| formula | symmetry | method | remark | bulk modulus [GPa] | experimental value |
|---|---|---|---|---|---|
| La2GaSe | R-3m | MACE-MPA-0 (machine-learned potential) | - | 55 | - |
| orthorhombic BaSr<sub>3</sub>AsGe<sub>3</sub> | Pmm2 | PBEsol | - | 38 | - |
| tetragonal Hf<sub>2</sub>NiGa | P4/mmm | MACE-MPA-0 (machine-learned potential) | - | 125 | - |
| monoclinic Ti<sub>2</sub>NbC<sub>2</sub> | C2/c | PBEsol | - | 197 | - |
| orthorhombic Pt<sub>3</sub>S | Cmcm | MACE-MPA-0 (machine-learned potential) | doubtful: it relaxed to a cell whose proportions differ from the given one's by over 8% | 142 | - |
| monoclinic Hg<sub>4</sub>STe<sub>3</sub> | Cm | Stillinger-Weber (force field) | - | 47 | - |
| trigonal HgZn<sub>2</sub>S<sub>2</sub>Te | P3m1 | PET-MAD-S 1.6 (machine-learned potential) | - | 57 | - |
| pyrite-type GeN<sub>2</sub> | - | PET-OMAD-S (machine-learned potential) | - | 232 | bulk modulus = 284 GPa |
| hexagonal TiMg<sub>2</sub> | P6/mmm | PBEsol | - | 59 | - |
| tetragonal Ag<sub>2</sub>Bi<sub>2</sub>O<sub>2</sub>SSe | P4mm | SevenNet-0+D3(BJ) (machine-learned potential) | - | 78 | - |
| tetragonal HfIr<sub>2</sub>In | P4/mmm | PET-OMat-S (machine-learned potential) | - | 197 | - |
| Sr4PdPt3As4 | C2 | MACE-MPA-0 (machine-learned potential) | - | 68 | - |